Computed values

We ran r2SCAN on Ba1 Ca2 Sb2 (P-3m1) (remark: without LO-TO splitting) and found that its highest-frequency Γ mode without LO–TO splitting is 185 cm⁻¹.

We ran rVV10 on PtTe (R-3m) (+1.6% biaxial strain in the (0001) plane) and found that its volume per atom is 24.7 Å³ per atom. When unstrained PtTe (R-3m) is measured, the volume is 22.65 Å³/atom (diffraction).

When rhombohedral BiFeO3 (R3c) (-3% biaxial strain in the (0001) plane, other dimensions held) is calculated with PBEsol, the computed lowest direct band-gap energy E_dir is 0.645 eV.

We ran PBEsol on C1 N3 Ti1 W3 (Amm2) and found that its ΔHf is -0.72 eV/atom.

We ran HISS on TiAu5 (P-62m) and found that its modulus of rigidity (Hill average) is 39.39 GPa, its Young's modulus (Voigt–Reuss–Hill average) is 109.1 GPa, its elastic tensor component C11 is 237.8 GPa, its elastic tensor component C12 is 160.6 GPa, its elastic tensor component C13 is 104.0 GPa and its elastic tensor component C33 is 225.3 GPa.

We ran HSE06+BSE on dicalcium diphosphate (Ca2P2O7) (C2/m) and found that its binding energy Eb of the lowest-energy direct exciton is 0.947 eV, its lowest bright exciton energy is 6.463 eV and its refractive index at 589 nm including excitonic effects is 1.714. As measured, Ca2P2O7 (phase not stated) has a refractive index of 1.6.

We ran HSE06 on In1 N3 Sc2 (Immm) (+0.8% biaxial strain in the (010) plane) and found that its computed Eg is 2.24 eV.

We ran r2SCAN on Ge1 Nb1 Ta1 (I4mm) and found that its volume per atom is 17.0 Å³ per atom.

We ran LDA+SOC on Cu1 Ir3 (Cmmm) (-2.4% uniaxial strain along [100]) and found that its near-Fermi-level density of states (DOS, window half-width ≈ 0.2 eV) is 1.330 states/eV per atom and its average Fermi velocity is 3.142 10⁵ m/s.

We ran PBEsol on CaLaS2 (P4/mmm) and found that its volume per atom is 23.6 Å³ per atom.

When ordered Mg0.5Cd0.5Te (R3m) (-3% uniaxial strain along [0001]) is calculated with BEEF-vdW, the computed Eg is 1.18 eV.

When Ag1 Ga2 Li1 Se4 (I-4) is calculated with MACE-MPA-0 (machine-learned potential), the softest optical mode frequency at q = 0 (negative if unstable) is 43.46 cm⁻¹.